First-principles data

* marcasite-type nickel diselenide: r²SCAN lattice constant a 4.891 Å, lattice constant b 6.002 Å, lattice constant c 3.651 Å, density 6.712 g/cm³, mean distance to the nearest neighbour 2.438 Å, shortest distance between two atoms 2.438 Å [measured: a = 4.89, b = 5.96, c = 3.67 Å (X-ray powder diffraction, on the paper's own axes), density = 6.73 g/cm³ (marcasite, from X-ray cell)]
* γ-Ti3O5 (C2/c), B substituting for O (site 1 of 3), 1 in 20: r²SCAN lattice constant a 10.08 Å, lattice constant b 5.100 Å, lattice constant c 7.200 Å, mean distance from the doped site to its 4 nearest neighbours 2.034 Å, change in volume per atom 1.394 %
* WTiMo2S8 (Imm2, No. 44): r2SCAN+D3(BJ) lattice constant a 3.194 Å, lattice constant b 24.40 Å, lattice constant c 5.579 Å
* Fe5Ga3 (Cmmm, No. 65), Co_Fe (site 3 of 3), sublattice concentration 1/20: GGA-PBEsol lattice constant a 6.641 Å, lattice constant b 7.541 Å, lattice constant c 3.759 Å, mean distance from the doped site to its 12 nearest neighbours 2.556 Å, change in volume per atom -0.645 %